{"compound": "trigonal Al3As2Sb", "space_group": "No. 156", "method": "RPBE", "electron band mass [mₑ]": 0.11}
{"compound": "cubic CdCr2Te4", "space_group": "No. 227", "method": "DFT-LDA", "DOS within ~0.4 eV of E_F [states/eV per atom]": 0.248, "spin polarization near the Fermi level [%]": 39.28, "maximum local spin moment [μ_B]": 2.915}
{"compound": "monoclinic Cu2GaAlO4", "space_group": "No. 10", "system": "at a pressure of 2.5 GPa", "method": "PBE+D3", "electron band mass [mₑ]": 0.53}
{"compound": "rhombohedral Sc3AlO6", "space_group": "No. 146", "method": "MACE-MPA-0 (machine-learned potential)", "Voigt–Reuss–Hill shear modulus [GPa]": 89.81, "aggregate Young's modulus Y (VRH) [GPa]": 230.6, "elastic stiffness coefficient c11 [GPa]": 320.8, "elastic stiffness coefficient c12 [GPa]": 142.5, "elastic stiffness coefficient c13 [GPa]": 104.3, "elastic stiffness coefficient c33 [GPa]": 270.1}
{"compound": "cubic InN", "measured": "a = 4.974 Å (zincblende), density = 6.97 g/cm³ (cubic, X-ray)", "method": "DFT (PBEsol)", "cell parameter a [Å]": 4.989, "density ρ [g/cc]": 6.891, "average nearest-neighbor distance [Å]": 2.160, "shortest bond length from In to its first coordination sphere [Å]": 2.160, "distance from In to its farthest first-shell neighbor [Å]": 2.160}
{"compound": "tetragonal NbP", "space_group": "No. 109", "measured": "C11 = 350 GPa (tetragonal non-centrosymmetric, single crystal, 77 K, ultrasound pulse-echo), C33 = 270 GPa (tetragonal non-centrosymmetric, single crystal, 77 K, ultrasound pulse-echo)", "method": "WC", "Voigt–Reuss–Hill shear modulus [GPa]": 114.4, "aggregate Young's modulus Y (VRH) [GPa]": 288.6, "elastic stiffness coefficient c11 [GPa]": 345.4, "elastic stiffness coefficient c12 [GPa]": 164.7, "elastic stiffness coefficient c13 [GPa]": 133.7, "elastic stiffness coefficient c33 [GPa]": 278.7}
{"compound": "hexagonal Ga2SeS", "space_group": "No. 187", "method": "GW (G0W0@PBE)", "theoretical minimum direct band gap [eV]": 2.050}
{"compound": "orthorhombic SiGe", "space_group": "No. 44", "method": "DFT-LDA", "bulk modulus B [GPa]": 85}
{"compound": "double perovskite Cs2AgAsCl6", "system": "under uniaxial strain of +2.4% in the [001] direction", "method": "DFT (PBEsol)", "volume per atom [Å^3/atom]": 28.0}
{"compound": "cubic Ba2FeNbO6", "space_group": "No. 225", "method": "DFT-LDA", "remark": "doubtful: it includes the strain energy of another functional's geometry", "ΔE_f [eV/atom]": -2.97}
{"compound": "orthorhombic SnSi3O8", "space_group": "No. 44", "method": "rigid-ion Morse (force field)", "maximum phonon frequency at Γ (simulation cell) [cm⁻¹]": 1040, "ΔE relative to the Cmmm configuration [meV/atom]": 6.146}
{"compound": "Sr3AsSb", "space_group": "Pm-3m", "system": "at 1 GPa", "method": "revTPSS", "theoretical energy band gap [eV]": 0.40}
{"compound": "orthorhombic GeO", "space_group": "No. 36", "system": "at a pressure of 4 GPa", "method": "GLLB-SC", "electron band mass [mₑ]": 0.35}
{"compound": "orthorhombic Hf3VO8", "space_group": "No. 38", "system": "at the lattice parameters of Hf3SnO8", "method": "DFT (PBE)", "average nearest-neighbor distance [Å]": 2.001, "mean bond length between the V site and its 4 nearest neighbours [Å]": 1.962}
{"compound": "trigonal Ge2VSbTe5", "space_group": "No. 156", "system": "+1.6% equibiaxial strain in (0001)", "method": "rev-vdW-DF2", "strain perpendicular to the (0001) plane [%]": -1.422}
{"compound": "cubic In2Mn2O7", "space_group": "No. 227", "system": "ferromagnetic order", "method": "DFT (PBEsol)", "maximum local spin moment [μ_B]": 2.760}
{"compound": "hexagonal KYCu10", "space_group": "No. 191", "method": "PET-OMAD-S (machine-learned potential)", "elastic stiffness coefficient c44 [GPa]": 45.21}
{"compound": "zinc blende ZnSe", "system": "+1% equibiaxial strain in (111)", "measured": "unstrained ZnSe (F-43m): volume = 22.55 Å³/atom (diffraction)", "method": "PBEsol+D3(BJ)", "volume per atom [Å^3/atom]": 22.0}
{"compound": "TaNbC2", "space_group": "Imm2", "method": "SevenNet-0 (machine-learned potential)", "remark": "without LO-TO splitting", "highest phonon wavenumber at q = 0 (without LO–TO splitting) [cm⁻¹]": 531}
{"compound": "SbB2As3", "space_group": "Cmc21", "system": "at 16 GPa", "method": "LAK", "DOS within ~0.4 eV of E_F [states/eV per atom]": 0.157}
{"compound": "hexagonal HfTiN2", "space_group": "No. 187", "method": "DFT (PBE)", "remark": "doubtful", "⟨v_F⟩ [10⁵ m/s]": 4.183}
{"compound": "V2PbGe", "space_group": "Pmmm", "method": "DFT (PBE)", "DOS within ~0.2 eV of E_F [states/eV per atom]": 0.901, "⟨v_F⟩ [10⁵ m/s]": 3.359}
{"compound": "In4GaAlAs6", "space_group": "Cm", "system": "at 4 GPa", "method": "r2SCAN meta-GGA", "distance from In to its farthest first-shell neighbor [Å]": 2.587, "(V − V_0)/V_0 [%]": -5.452}
{"compound": "Na4Ca2CS2", "space_group": "P4/mmm", "method": "DFT (PBEsol)", "theoretical energy band gap [eV]": 0.00}
{"compound": "GeSn3O8", "space_group": "P2/m", "method": "optB88-vdW", "volume per atom [Å^3/atom]": 12.0}
{"compound": "hexagonal BaCl2", "space_group": "No. 189", "method": "DFT (PBE)", "theoretical minimum direct band gap [eV]": 4.620}
{"compound": "rhombohedral LuGaAl2O6", "space_group": "No. 146", "method": "MACE-MPA-0+D3(BJ) (machine-learned potential)", "remark": "without LO-TO splitting", "highest phonon wavenumber at q = 0 (without LO–TO splitting) [cm⁻¹]": 699}
{"compound": "monoclinic Cd4SSeTe2", "space_group": "No. 6", "system": "at a pressure of 1.5 GPa", "method": "RPBE", "electron band mass [mₑ]": 0.08}
{"compound": "orthorhombic Bi2WO6", "space_group": "No. 64", "measured": "Bi2WO6 (Pca21): volume = 13.55 Å³/atom (diffraction)", "method": "r2SCAN meta-GGA", "volume per atom [Å^3/atom]": 13.5}
{"compound": "orthorhombic AgCu2Sn", "space_group": "No. 38", "method": "DFT (PBEsol)", "DOS within ~0.2 eV of E_F [states/eV per atom]": 0.261}
{"compound": "orthorhombic Pb2HgSe2Te", "space_group": "No. 71", "method": "r2SCAN meta-GGA", "cell parameter a [Å]": 4.410, "lattice parameter b [Å]": 6.084, "c-axis lattice parameter [Å]": 13.04, "density ρ [g/cc]": 8.550, "average nearest-neighbor distance [Å]": 3.030}
{"compound": "tetragonal PCoO3", "space_group": "No. 99", "system": "at a pressure of 5 GPa", "method": "DFT (PBE)", "volume per atom [Å^3/atom]": 10.1}